First-principles data

formula & symmetry & system & expt. & functional & remark & result \\
\hline
Cd2SeTe & P3m1 & +1.5% biaxial strain in the (0001) plane & - & DFT (PBE) & - & atomic volume 33.6 Å³ per atom \\
trigonal Zn$_{3}$S$_{2}$Se & P3m1, No. 156 & - & - & GW (G0W0@LDA) & - & calculated band gap E$_{g}$ 2.29 eV \\
orthorhombic ZrTa$_{3}$Si$_{4}$ & Pmm2, No. 25 & - & - & SCAN & doubtful: it includes the strain energy of another functional's geometry & ΔH$_{f}$ -0.27 eV per atom \\
NaLiTaNbO6 & C2 & - & - & HSE06@PBE & - & calculated band gap E$_{g}$ 5.83 eV \\
In3Al3PAs5 & P3m1 & - & - & DFT (LDA) & - & average electron effective mass 0.05 mₑ \\
tetragonal LiLaV$_{2}$O$_{7}$ & I$\bar{4}$m2, No. 119 & - & - & PBEsol+U & - & average electron effective mass 0.51 mₑ \\
monoclinic Sc$_{2}$GaAlO$_{6}$ & Cm, No. 8 & -0.75% axial strain in the [100] direction & - & DFT (PBEsol) & - & average electron effective mass 0.57 mₑ \\
tetragonal PbTiO3 & P4mm & - & - & DFT (PBE) & - & calculated E$_{g}$ (direct) 2.912 eV \\
rock-salt CrN & Fm$\bar{3}$m, No. 225 & - & bulk modulus 257 GPa (powder, 300 K, synchrotron X-ray diffraction in a large-volume press) & DFT (PBE) & not the ground state; doubtful & incompressibility 219 GPa \\
tetragonal Nb$_{2}$SiC & P4/mmm, No. 123 & - & - & DFT (PBE) & - & atomic volume 14.2 Å³ per atom \\
SrAl2TiO6 & P4/mmm & - & - & PBEsol0 & - & calculated E$_{g}$ (direct) 2.397 eV \\
trigonal Cd$_{3}$O$_{2}$Se & P$\bar{3}$m1, No. 164 & - & - & DFT (r2SCAN) & - & atomic volume 16.1 Å³ per atom \\
hexagonal AgCuAl$_{2}$ & P$\bar{6}$m2, No. 187 & under biaxial strain of -1% in the (0001) plane & - & DFT (PBE) & doubtful & total energy per atom referenced to zero strain 1.927 meV atom⁻¹ \\
cubic KTaO$_{3}$ & - & (001) plane strained biaxially by -3%, remaining dimensions unchanged & - & DFT (PBEsol) & - & total energy per atom referenced to zero strain 42.04 meV atom⁻¹; mean in-plane stress (negative in compression) -19.25 GPa \\
cubic La$_{2}$FeAlO$_{6}$ & Fm$\bar{3}$m, No. 225 & at 5 gigapascals & - & vdW-DF2 & - & net magnetic moment μ 0.50 μB/atom \\
orthorhombic Ti$_{2}$CoNiSi$_{2}$ & Amm2, No. 38 & - & - & MACE-MPA-0 (machine-learned potential) & without LO-TO splitting & highest optical phonon frequency at Γ 416 1/cm \\